Simulation summary

- MgS in P63mc: DFT-r2SCAN electron density of states mass 0.28 m_e, effective density of conduction states at 300 K 3.7e+18 per cm³, distance to the next conduction band 1.17 eV, hole mass 1.9 m_e, hole density of states mass 2.6 m_e, effective density of valence states at 300 K 1.1e+20 per cm³
- Ca5UN4 in C2/m, monoclinic: DFT-r2SCAN hole mass (along a) 3.1 m_e, hole mass (along b) 5.5 m_e, hole mass (normal to the ab plane) 26 m_e
- Lu4Hf3O12 in P-1, triclinic: DFT-r2SCAN electrons per atom (filled shells, O 2p) 4.9, band centre from the valence band top (filled shells, O 2p) -2.18 eV
- SnCl2·2H2O in P21/c: r²SCAN+rVV10 electron effective mass 1.40 electron masses
- MgRhSn2 in Cmcm, orthorhombic: DFT-r2SCAN elastic constant (C11) 122 GPa, elastic constant (C12) 72.6 GPa, elastic constant (C13) 76.1 GPa, elastic constant (C22) 160 GPa, elastic constant (C23) 60.3 GPa, elastic constant (C33) 151 GPa
- Ba2NiTeO6 in R-3m: r²SCAN+U density 6.61 g/cm³
- BaIrB in Cmce, orthorhombic: DFT-r2SCAN states at the Fermi level 0.34 per eV per atom
- Rb3KMg2H8 in P-3m1, trigonal: r²SCAN + spin-orbit coupling valence spin splitting 0.00 meV, valence spin splitting coefficient α 0.00 eV Å, conduction spin splitting 0.00 meV, conduction spin splitting coefficient α 0.00 eV Å
- KTaBr3Cl3 in R3m, rhombohedral: r²SCAN+rVV10 electron mass (in the ab plane) 1.6 m_e, electron mass (along c) 1.6 m_e
- La2CuTe in Cmcm, orthorhombic: r²SCAN+rVV10 states at Fermi level with spin-orbit coupling 0.63 per eV per atom
- Lu7YO12 in I212121: DFT-r2SCAN volume 14.0 Å³ per atom
- MnNi4 in Immm, orthorhombic: DFT-r2SCAN shear modulus 90.1 GPa, Young's modulus 233 GPa, Poisson ratio 0.29, density 8.62 g/cm³, hydrostatic bulk modulus 188 GPa, universal anisotropy index 1.4; vs experiment: MnNi4 (alloy, Fm-3m): Young's modulus = 191 GPa (nanoindentation)
- Ba2PdPH in P2_1/m, monoclinic: r²SCAN+rVV10 volume 25.0 Å³ per atom
- Ga4V2O9 in P-3c1, trigonal: DFT-HSE06 sizes of the largest moments within atomic spheres (V) 1.53 μB
- Na3Sr3AlSb4 in P63mc: r²SCAN+rVV10 nearest neighbours (Al–Sb) 2.69 Å, nearest neighbours (Na–Sb) 3.07 Å, nearest neighbours (Sr–Sb) 3.39 Å
- Si2H6Se in P4_32_12, tetragonal: r²SCAN+rVV10 electron effective mass 1.10 electron masses